Calculated properties

HSE predicts that RbKNa₂Bi₂Si₂O₁₃C₂ in No. 1 has a calculated minimum direct energy gap of 5.20 eV.

r²SCAN gives Ba2BeO3 in C2/m a calculated minimum direct energy gap of 3.52 eV.

HSE predicts that Zn5Sn3P6Te2 in I-43m has a calculated minimum direct energy gap of 1.35 eV.

HSE predicts that Bi₃Li₂RbSe₆ in No. 12 has a calculated minimum direct energy gap of 2.00 eV and a calculated band gap in the presence of spin-orbit coupling of 1.08 eV.

r²SCAN+rVV10 predicts that Ag₂BaGeS₄ in No. 152 has a calculated minimum direct energy gap of 1.91 eV.

HSE predicts that Cd₂K₂AsI₃ in No. 115 has a calculated minimum direct energy gap of 2.07 eV and a calculated band gap in the presence of spin-orbit coupling of 1.80 eV.

HSE gives SrLi₂GeTe₄ in No. 121 a calculated minimum direct energy gap of 0.74 eV and a calculated band gap in the presence of spin-orbit coupling of 0.74 eV.

HSE gives TaIrO₄ in No. 109 a calculated minimum direct energy gap of 2.52 eV and a calculated band gap in the presence of spin-orbit coupling of 2.35 eV.

HSE predicts that GaSiSe in No. 186 has a calculated minimum direct energy gap of 1.57 eV.

r²SCAN gives wolframite-type MoNiO₄ in No. 13 a calculated minimum direct energy gap of 1.83 eV. In experiments on it, the band gap is 1.7 eV (polycrystal, 295 K, optical reflectance edge).

HSE gives CdMgS₂ in No. 166 a calculated minimum direct energy gap of 2.63 eV and a calculated band gap in the presence of spin-orbit coupling of 2.39 eV.

HSE predicts that rock-salt YN in No. 225 has a calculated minimum direct energy gap of 1.54 eV, a calculated band gap in the presence of spin-orbit coupling of 1.06 eV, a density of 5.87 g/cm^3 and a signed distance to the hull of all other phases (positive above) of -306 meV per atom. When YN (Fm-3m) is measured, the smallest direct gap is 1.45 eV (powder, optical absorption edge), the band gap is 1.5 eV and the density is 5.89 g/cm³ (X-ray density).